Computed values

- B$_2$NAs (space group P-4m2), (110)-plane biaxial strain: -1%: r2SCAN meta-GGA (remark: doubtful: differences from other cells or methods may come from unequal k-meshes, smearings or other settings) lowest optical phonon at the zone centre (negative if imaginary) 325.3 cm⁻¹
- hexagonal diamond Si (space group P63/mmc), +4.5% biaxial strain in the (0001) plane: SCC-DFTB (tight binding) (remark: without LO-TO splitting) highest zone-center phonon frequency 493 cm⁻¹ [measured: unstrained Si (4-layer polytype, P63/mmc): highest zone-centre phonon 516 cm⁻¹ (powder, Raman at room temperature)]
- Pb2GeSe3 (space group P-3m1): DFT (PBEsol) (remark: doubtful) shear modulus (Hill average) 35.13 GPa, Young's modulus (Hill average) 87.31 GPa, elastic constant C11 99.58 GPa, elastic constant C12 24.48 GPa, elastic constant C13 43.36 GPa, elastic constant C33 87.80 GPa
- rock-salt ScN (space group Fm-3m): MACE-MPA-0 (machine-learned potential) shear modulus (Hill average) 163.7 GPa, Young's modulus (Hill average) 381.8 GPa, elastic constant C11 384.2 GPa, elastic constant C12 94.14 GPa, elastic constant C44 177.4 GPa, Poisson's ratio (Hill average) 0.167
- Fe2PtPd (space group Pmmm): DFT (PBE) net magnetic moment 1.62 μB per atom
- YMoSe$_3$ (space group P3m1), +0.75% uniaxial strain parallel to [11-20]: PBE+D3(BJ) lattice constant a 3.944 Å, lattice constant c 9.511 Å, density 5.438 g/cm³, mean distance to the nearest neighbour 2.555 Å, shortest distance from Y to its first shell of neighbours 2.734 Å, longest distance from Y to its first shell of neighbours 2.899 Å
- antifluorite Na2S (space group Fm-3m), +0.8% biaxial strain in the (001) plane: DFT (PBE) volume 23.8 Å³ per atom [measured: unstrained Na2S (Fm-3m): volume 23.39 Å³/atom (diffraction)]
- PbSn$_3$Se$_8$ (space group Cmmm): SevenNet-0 (machine-learned potential) (remark: doubtful: it relaxed to a cell whose proportions differ from the given one's by over 8%) volume 31.1 Å³ per atom